At the DFT (r2SCAN) level, GdRh2Zn (P4/mmm) shows a bulk modulus of 140 GPa.
Measurements on Pd16S7 (I-43m) find a formation enthalpy of -579 kJ/mol (give or take 0.016, at 298 K, by high-temperature mixing calorimetry). At the DFT (r2SCAN) level, Pd<sub>16</sub>S<sub>7</sub> (palladium sulfide) (I-43m) shows an energy of formation of -0.32 eV per atom.
At the DFT (r2SCAN) level, B<sub>5</sub>Ca<sub>3</sub>La<sub>3</sub>O<sub>15</sub> (P6<sub>3</sub>mc) shows a net moment of 0.00 μB per atom.
At the PET-MAD, on structures that it relaxed and DFT didn't level, the (001) face of LiIrSn<sub>4</sub> intermetallic (I4/mcm) (remark: on (001), O next to Li, H to Sn) shows a barrier to splitting gaseous H2O by a learned potential, which relaxed the structures of 0.55 eV, a barrier to splitting adsorbed H2O by a learned potential, which relaxed the structures of 1.20 eV and a transition-state energy for splitting H2O by a learned potential, which relaxed the structures of 0.55 eV.